DFT results

| Crystal | Space group | Case | measured | Theory | Remark | Result |
|---|---|---|---|---|---|---|
| Sr2TiSnO6 | I4/m | +3% uniaxial strain along [110] | - | SevenNet-0 (machine-learned potential) | - | mean atomic volume 13.2 Å^3/atom |
| wurtzite gallium phosphide | No. 186 | - | GaP (F-43m): volume = 20.24 Å³/atom (diffraction) | PBE+D3(BJ) | - | mean atomic volume 20.7 Å^3/atom |
| Ta2SSe3 | P3m1 | - | - | PET-OMat-S (machine-learned potential) | doubtful: it includes the strain energy of another functional's geometry | enthalpy of formation -0.85 eV/atom |
| ordered Si2.5Ge0.5N4 | No. 6 | biaxial ε_∥ = -1.6%, (100) plane | - | SevenNet-l3i5 (machine-learned potential) | - | energy relative to the unstrained structure 7.537 meV/atom; mean biaxial stress (tension positive) -6.973 GPa |